Calculated properties

PBEsol predicts that GaAlS3 [#8] has a formation energy per atom of -0.84 eV/atom.

PBE+D3 gives MgZn2O3 [#8] (+2.4% biaxial strain in the (100) plane) a calculated band gap of 1.46 eV. In the lab, MgZn2O3 (alloy, P63mc) shows a band gap of 3.99 eV (film, optical transmission).

PBEsol+D3(BJ) gives In2AlPAs2 [#44] a cell volume per atom of 25.1 Å³/atom.

PBEsol0 gives titanium(IV) oxide [#152] a calculated minimum vertical band gap of 5.866 eV. When TiO2 (anatase, I41/amd) is measured, the smallest direct gap is 3.5 eV.